The (10-10) surface of HfTa2C3 (P-3m1) (5.5 Å film) was studied in revPBE, where its WF equals 4.06 eV.
Within vdW-DF-cx, a 2D slab of CrSeTe (P3m1, no. 156) (number of layers: 1) is found to have a D(E) averaged from about 0.2 eV below to about 0.2 eV above EF of 0.521 states/eV per atom, a spin polarisation in the vicinity of the Fermi level of 63.41 % and a highest spin moment of any atom of 2.594 Bohr magnetons.
Within PBEsol, the neutral point defect S_i in lead(IV) sulfide (I4/mcm, no. 140) (S-rich limit, 24-atom supercell) is found to have an E_form of 1.40 eV.
In experiments on GdPtBi (F-43m), the ordered moment is 7.6 μB (half-Heusler (MgAgAs type), for Gd, 0 K, neutron powder diffraction). half-Heusler GdPtBi was studied in PBE, where its highest spin moment of any atom equals 6.951 Bohr magnetons.
Within rSCAN, BaSrH3NO6 (P-6, no. 174) is found to have a me* of 2.92 m_0.
A (101) slab of C16 Zr2Ni (4.1 Å thick film) was studied in r²SCAN, where its D(E) averaged from about 0.2 eV below to about 0.2 eV above EF equals 1.119 states/eV per atom.
K2PtC2 (P-3m1, no. 164) was studied in PET-MAD-S 1.6 (machine-learned potential), where its volume per atom equals 23.5 Å^3/atom.
A sheet of W2MoS5Se (Cm) (2 layers) was studied in LDA (remark: doubtful), where its IP equals 5.68 eV.
Al2SbAs (Pmc2_1, no. 26) was studied in WC, where its me* equals 0.12 m_0.
Within LDA, the (110) surface of Fe2CoCu (Pmmm) (6.0 Å film) is found to have a theoretical band gap of 0.00 eV.
The neutral point defect Cd_Hg (site 2 of 3) in Cd2Hg3ZnTe6 (P3m1, no. 156) (supercell size: 36 atoms) was studied in r²SCAN (remark: doubtful), where its theoretical widest gap in the density of states around EF equals 0.206 eV.
Within r²SCAN, a (110) slab of α-tungsten monoboride (5.5 Å thick film) is found to have a mean nearest-neighbour distance of 2.066 Å, a film thickness (nucleus to nucleus) of 4.487 Å and a shortest interatomic distance of 1.817 Å.